Crystal, Space group, System, Functional, Remark, Result, experiment
antiperovskite InLa₃N, "Pm3̄m, cubic", -, SevenNet-l3i5 (machine-learned potential), -, volume 27.2 Å3/atom, volume 26.96 Å³/atom (diffraction)
monoclinic GeN₂OSi, "Cm, monoclinic", "biaxially strained by -2.25% in the (100) plane, cell otherwise fixed", LDA, -, effective mass of electrons 0.42 m₀, -
LiBr, F-43m, -, PBE, -, computed E_gap 5.05 eV, "LiBr (NaCl structure, Fm-3m): band gap 7.6 eV"
cubic KLaNbO₆Ti, "F4̄3m, cubic", +1.6% uniaxial strain parallel to [111], PBEsol, -, cell parameter a 7.912 angstrom; crystallographic density Dx 5.564 g/cc; mean NN distance 2.115 angstrom; smallest first-neighbour distance of oxygen 1.958 angstrom; longest center-to-vertex distance in the O coordination polyhedron 1.999 angstrom; average transverse strain -0.438 %, -
Fe6CdGe6, Cmcm, -, PBE, -, volume 14.1 Å3/atom, -
WMoS2Se2, P-6m2, -4.5% biaxial strain in the (0001) plane, PET-OMAD-S+D3(BJ) (machine-learned potential), -, E_strain 68.25 meV per atom; mean in-plane stress (negative in compression) -14.54 GPa, -
rhombohedral Cu₃NaO₂, "R3̄m, rhombohedral", -, PBE, -, effective mass of electrons 2.66 m₀, -
orthorhombic manganese silicon nitride, "Pna2₁, orthorhombic", under biaxial strain of -1% in the (010) plane, PBEsol, -, total magnetic moment per atom 0.00 μB/atom, -
orthorhombic O₉Sn₂Sr₃Zr, "Cmmm, orthorhombic", "biaxially strained by +2% in the (010) plane, cell otherwise fixed", rigid-ion Morse (force field), -, E_strain 12.58 meV per atom; mean in-plane stress (negative in compression) 6.950 GPa, -
rhombohedral HgS₂Sb, "R3̄m, rhombohedral", -, r2SCAN, -, density of states within about 0.2 eV of the Fermi energy 0.480 states/eV per atom; mean carrier speed at the Fermi energy 6.380 10⁵ m/s, -
W2NbCN2, Pm, -, MACE-MPA-0 (machine-learned potential), -, VRH shear modulus G 63.59 GPa; E_VRH 177.9 GPa, -
rhombohedral silver tantalate, "R3̄c, rhombohedral", +1.5% uniaxial strain parallel to [11̄00], PBEsol, doubtful, effective mass of electrons 0.45 m₀, -